Calculated properties

A15 Nb3Si, under biaxial strain of +2.4% in the (111) plane | DFT-PBEsol | mean atomic volume: 16.5 Å³ per atom; vs experiment: unstrained Nb3Si (Pm-3m): volume 18.79 Å³/atom (diffraction)
Cd3Ti [Pmmn] | MACE-MPA-0 (machine-learned potential) | mean atomic volume: 20.2 Å³ per atom
V2FeNi5 [Cmmm] | TM | magnetic moment per atom: 0.23 Bohr magnetons per atom
C3H3BrN2O3 [P2_1/m], under biaxial strain of +0.5% in the (001) plane | HSE06+D3 | mean atomic volume: 12.4 Å³ per atom
GaMn2Ta [P4/mmm], under biaxial strain of +1.2% in the (001) plane | DFT (LDA) | magnetic moment per atom: 0.45 Bohr magnetons per atom
FePd7 [Fm-3m], +2.25% (110) biaxial strain, out-of-plane dimension fixed | DFT (LDA) | DOS near EF (about ±0.2 eV): 1.382 states/eV per atom | spin polarization near EF: -28.81 % | largest atomic spin magnetic moment: 3.330 μB | MAE per atom (> 0 for easy axis): -0.001 meV/atom | Ku: -0.009 MJ/m³ | local orbital moment on the most magnetic species: 0.078 μB
Ge11Sn [C222] | MVS | calculated smallest direct gap: 0.958 eV
HfO2 [Pca21], -0.75% uniaxial strain along [001] | DFT-PBEsol | mean atomic volume: 11.0 Å³ per atom; vs experiment: unstrained HfO2 (P21/c): volume 11.53 Å³/atom (diffraction)